Simulation summary

formula, space group, case, theory, remark, result, experimental value
cubic GaAs, -, -, GGA-PBEsol, -, directionally averaged hole effective mass (harmonic mean) 0.058 m_e, hole mass 0.5 m_e (averaged)
GeSiO4, No. 65, -2.4% [100] uniaxial strain, GW (G₀W₀@PBE), -, computed band-gap energy 5.2 eV, -
Ta, Im-3m, -, revPBE, -, cell volume per atom 18 A^3/atom, volume 18.01 Å³/atom (diffraction)
SnSi4Ge5, No. 119, +3% biaxial strain parallel to (001), GGA-PBE, -, strain energy 15.19 meV atom⁻¹; average of the two in-plane principal stresses (tension taken as positive) 3.391 GPa, -
ZrTiO4, No. 4, -, r2SCANh, -, computed band-gap energy 3.8 eV, "ZrTiO4 (alloy, Pbcn): band gap 3.65 eV (diffuse reflectance at room temperature)"
Ge4Si5C3, P3m1, -, DFT-LDA, doubtful, electronic DOS in a window of about ±0.4 eV centered on the Fermi energy 0.125 states/eV per atom, -
HfTi3Si4, No. 47, +0.5% biaxial strain parallel to (001), GGA-PBE, -, cell volume per atom 15 A^3/atom, -
α-Al, -, -, revPBE, -, DOS at the Fermi level 0.421 states/eV per atom; average v_F 14.32 10⁵ m/s; G_VRH 27.43 GPa; VRH-averaged elastic modulus E 73.54 GPa; elastic stiffness c11 108.2 GPa; elastic stiffness c12 61.15 GPa, "shear modulus 25 GPa (fcc, 298 K), Young's modulus 70.6 GPa (99.5% purity), C11 105.6 GPa (single crystal, 298 K), C12 62 GPa (fcc, single crystal, 298 K)"
Cs2AgAuI3Cl3, No. 38, "Amm2 ordering, 33% unlike pairs", GGA-PBE, -, density 4.547 g cm⁻³; avg. NN distance r_NN 2.791 angstrom; lattice parameter a 11.61 angstrom; length of lattice vector b 11.40 angstrom; unit-cell parameter c 11.67 angstrom, -
Ag7In5, Imm2, "+2.4% uniaxial strain along [100], other dimensions held", PET-OMat-S (machine-learned potential), -, strain energy 2.531 meV atom⁻¹; uniaxial normal stress (compression negative) 1.514 GPa, -
Ti3Nb2CN4, No. 160, -1% [0001] uniaxial strain, PET-OMAD-S (machine-learned potential), -, strain energy 0.927 meV atom⁻¹; uniaxial normal stress (compression negative) -2.897 GPa, -
zinc-blende AlP, -, -, GW (G₀W₀@PBE), -, computed band-gap energy 2.3 eV, band gap 2.5 eV (300 K)